Simulation summary

* hexagonal CdSrO2 [P6_3mc, #186]: r2SCAN V/N 17.0 A^3/atom
* double perovskite TaLa2LiO6: r2SCAN V/N 12.9 A^3/atom
* cubic Al7Be [Fm-3m, #225]: r2SCAN V/N 15.1 A^3/atom
* trigonal AlBiPbTe4 [P-3m1, #164]: r2SCAN+rVV10 V/N 34.8 A^3/atom
* tetragonal RhK3Ge [P4/nmm, #129]: r2SCAN V/N 43.8 A^3/atom
* CaPd3Tl2 [P6mm]: r2SCAN V/N 21.4 A^3/atom
* triclinic Sn2KF5 [P-1, #2]: r2SCAN+rVV10 V/N 18.1 A^3/atom
* monoclinic MoWO6 [Pc, #7]: r2SCAN+rVV10 V/N 12.7 A^3/atom
* cubic AlKRb2F6 [Fm-3m, #225]: r2SCAN V/N 16.2 A^3/atom
* orthorhombic TcReP [Pnma, #62]: r2SCAN V/N 13.5 A^3/atom
* monoclinic UCuLi3O5 [Cm, #8]: r2SCAN V/N 10.2 A^3/atom
* Ba2Pb [P42/mnm]: rev-vdW-DF2 V/N 57.8 A^3/atom
* tetragonal PdRaH2 [P4/mmm, #123]: r2SCAN+rVV10 V/N 16.1 A^3/atom
* triclinic VMnO3 [P-1, #2]: r2SCAN+U V/N 10.6 A^3/atom
* Ba(N3)2 [R-3m]: HSE06 V/N 18.4 A^3/atom
* cubic SnIn4Se4 [Pa-3, #205]: r2SCAN+rVV10 V/N 29.0 A^3/atom
* monoclinic SnSr3SeS3 [Cm, #8]: HSE06 V/N 28.0 A^3/atom
* hexagonal Al3ZnLiAs4 [P6_3mc, #186]: HSE06+D3 V/N 20.1 A^3/atom
* tetragonal SnLi [I4_1/amd, #141]: r2SCAN V/N 21.1 A^3/atom [measured: SnLi (P2/m): volume 20.53 Å³/atom (diffraction)]
* monoclinic TiNaKO3 [C2/c, #15]: r2SCAN V/N 14.2 A^3/atom
* rhombohedral NaBr3 [R-3m, #166]: r2SCAN V/N 35.3 A^3/atom
* rhombohedral LaTlO2 [R-3m, #166]: r2SCAN+rVV10 V/N 19.0 A^3/atom
* hexagonal Ni2BaSi [P6_3/mmc, #194]: r2SCAN V/N 19.7 A^3/atom
* monoclinic SrNI [C2/m, #12]: r2SCAN V/N 29.6 A^3/atom
* hexagonal CuLi8N3 [P6/mmm, #191]: r2SCAN+rVV10 V/N 10.6 A^3/atom
* HfTaB4 [P6/mmm]: r2SCAN V/N 9.5 A^3/atom
* tetragonal Al3CoTi2 [P4/mmm, #123]: r2SCAN V/N 14.5 A^3/atom
* monoclinic Al3Li2NaF12 [C2/c, #15]: r2SCAN+rVV10 V/N 13.5 A^3/atom
* HfBeB [I41md]: r2SCAN V/N 11.2 A^3/atom
* LiUSiO5 [Pnma]: r2SCAN V/N 13.8 A^3/atom
* Rb2As3 [Fmmm]: r2SCAN V/N 35.8 A^3/atom
* hexagonal SnCu2Li [P6_3/mmc, #194]: r2SCAN V/N 15.0 A^3/atom